Crystal	Symmetry	System	Functional	Result	lab value
TiVC₂	No. 115	-	PET-MAD-S 1.6 (machine-learned potential)	G_VRH 78.36 GPa; polycrystalline Young's modulus (Hill) 207.8 GPa; elastic stiffness constant C11 306.6 GPa; elastic stiffness constant C12 128.8 GPa; elastic stiffness constant C13 157.6 GPa; elastic stiffness constant C33 291.0 GPa	-
TaGeC₂	No. 160	-	PET-OMat-S (machine-learned potential)	G_VRH 79.22 GPa; polycrystalline Young's modulus (Hill) 205.3 GPa; elastic stiffness constant C11 309.7 GPa; elastic stiffness constant C12 97.36 GPa; elastic stiffness constant C13 89.81 GPa; elastic stiffness constant C33 335.1 GPa	-
K₄ZnAsP	No. 160	-	PBEsol	G_VRH 8.32 GPa; polycrystalline Young's modulus (Hill) 21.53 GPa; max. Γ phonon freq. (computed cell) 393.6 cm⁻¹; mixing enthalpy with respect to R3̄m K₄ZnP₂ and R3̄m K₄ZnAs₂ 0.867 meV atom⁻¹; ν_VRH 0.294; longitudinal sound velocity vl (polycrystalline) 3.554 km/s	-
La₂AsP	No. 123	-	PBEsol	G_VRH 43.87 GPa; polycrystalline Young's modulus (Hill) 110.0 GPa; max. Γ phonon freq. (computed cell) 196.1 cm⁻¹; mixing enthalpy with respect to Fm3̄m LaP and Fm3̄m LaAs 7.611 meV atom⁻¹; ν_VRH 0.253; longitudinal sound velocity vl (polycrystalline) 4.796 km/s	-
B1 magnesium monoxide	-	-	PBEsol	G_VRH 127.6 GPa; polycrystalline Young's modulus (Hill) 302.8 GPa; elastic stiffness constant C11 300.1 GPa; elastic stiffness constant C12 91.68 GPa; elastic stiffness constant C44 146.1 GPa	shear modulus 130.2 GPa (periclase (rocksalt), 298 K, adiabatic), Young's modulus 320 GPa (cubic), C11 297.08 GPa (single crystal, 298 K), C12 92 GPa (single crystal), C44 156.13 GPa (single crystal, 298 K)
perovskite potassium trifluoromagnesate	No. 221	-	PET-OMAD-S (machine-learned potential)	G_VRH 45.97 GPa; polycrystalline Young's modulus (Hill) 113.7 GPa; elastic stiffness constant C11 137.5 GPa; elastic stiffness constant C12 39.28 GPa; elastic stiffness constant C44 44.00 GPa; max. Γ phonon freq. (computed cell) 496.7 cm⁻¹	shear modulus 48.86 GPa (perovskite, single crystal, 298 K, Hill average of single-crystal constants, ultrasonic pulse), C11 138.5 GPa (298 K, ultrasonic pulse superposition), C12 44.1 GPa (298 K, ultrasonic pulse superposition), C44 50 GPa (298 K, ultrasonic pulse superposition)
Na8SO3	Pm-3m	-	PET-OMAD-S (machine-learned potential)	G_VRH 23.79 GPa; polycrystalline Young's modulus (Hill) 59.89 GPa; max. Γ phonon freq. (computed cell) 324.3 cm⁻¹; mixing enthalpy with respect to Fm3̄m Na₂O and Fm3̄m Na₂S 57.73 meV atom⁻¹; ν_VRH 0.259; longitudinal sound velocity vl (polycrystalline) 5.714 km/s	-
MgZnO2	R3m	+1.5% uniaxial strain along [11-20]	PBEsol	G_VRH 42.04 GPa; polycrystalline Young's modulus (Hill) 113.9 GPa; elastic strain energy 0.794 meV atom⁻¹; stress along the uniaxial loading direction (positive for tension) 1.656 GPa; ν_VRH 0.354	-
cubic barium dichloride	No. 225	-	PET-OMAD-S (machine-learned potential)	G_VRH 8.75 GPa; polycrystalline Young's modulus (Hill) 24.03 GPa; elastic stiffness constant C11 48.67 GPa; elastic stiffness constant C12 23.30 GPa; elastic stiffness constant C44 6.79 GPa; max. Γ phonon freq. (computed cell) 181.7 cm⁻¹	-
c-boron nitride	-	-3% biaxial strain in the (001) plane	PBEsol	G_VRH 418.4 GPa; polycrystalline Young's modulus (Hill) 961.4 GPa; elastic strain energy 31.46 meV atom⁻¹; mean in-plane stress σ∥ (positive = tensile) -29.84 GPa; ν_VRH 0.149	unstrained BN (cubic, F-43m): shear modulus 405 GPa (polycrystal, 298 K, binderless sintered, grain size 2-12 um), Young's modulus 850 GPa (polycrystal, bulk, 100 nm indent depth, nanoindentation), Poisson's ratio 0.12
LiAsO₃ (lithium metaarsenate)	No. 167	-	SevenNet-l3i5+D3(BJ) (machine-learned potential)	G_VRH 23.74 GPa; polycrystalline Young's modulus (Hill) 60.41 GPa; elastic stiffness constant C11 113.5 GPa; elastic stiffness constant C12 52.57 GPa; elastic stiffness constant C13 2.60 GPa; elastic stiffness constant C33 78.34 GPa	-
Mg2Si	Fm-3m	-1.5% uniaxial strain along [001]	PBEsol	G_VRH 45.19 GPa; polycrystalline Young's modulus (Hill) 107.7 GPa; elastic strain energy 1.664 meV atom⁻¹; stress along the uniaxial loading direction (positive for tension) -1.689 GPa; ν_VRH 0.191; longitudinal sound velocity vl (polycrystalline) 7.629 km/s	unstrained Mg2Si (Fm-3m): shear modulus 47.6 GPa (single crystal, isotropic average of measured single-crystal elastic constants), Young's modulus 117 GPa, Poisson's ratio 0.18
TaNbC2	P-6m2	-	PET-OMAD-S (machine-learned potential)	G_VRH 119.7 GPa; polycrystalline Young's modulus (Hill) 312.0 GPa; elastic stiffness constant C11 429.8 GPa; elastic stiffness constant C12 148.5 GPa; elastic stiffness constant C13 161.9 GPa; elastic stiffness constant C33 612.6 GPa	-
wurtzite carborundum	-	at 6 GPa	PBEsol	G_VRH 188.6 GPa; polycrystalline Young's modulus (Hill) 450.6 GPa; elastic stiffness constant C11 534.8 GPa; elastic stiffness constant C12 132.7 GPa; elastic stiffness constant C13 74.46 GPa	SiC (phase not stated) at ambient pressure: shear modulus 174 GPa (ceramic, reaction bonded, density 3210 kg/m3); SiC (α, P63mc) at ambient pressure: Young's modulus 414 GPa (ceramic)
CsRb₃Br₄	No. 221	-	PBE	G_VRH 5.94 GPa; polycrystalline Young's modulus (Hill) 15.19 GPa; max. Γ phonon freq. (computed cell) 90.24 cm⁻¹; mixing enthalpy with respect to Fm3̄m RbBr and Fm3̄m CsBr 7.704 meV atom⁻¹; ν_VRH 0.279; longitudinal sound velocity vl (polycrystalline) 2.442 km/s	-
Pt₂CuAg	No. 123	-	EAM (force field)	G_VRH 66.40 GPa; polycrystalline Young's modulus (Hill) 180.6 GPa; elastic stiffness constant C11 264.1 GPa; elastic stiffness constant C12 186.4 GPa; elastic stiffness constant C13 188.1 GPa; elastic stiffness constant C33 280.5 GPa	-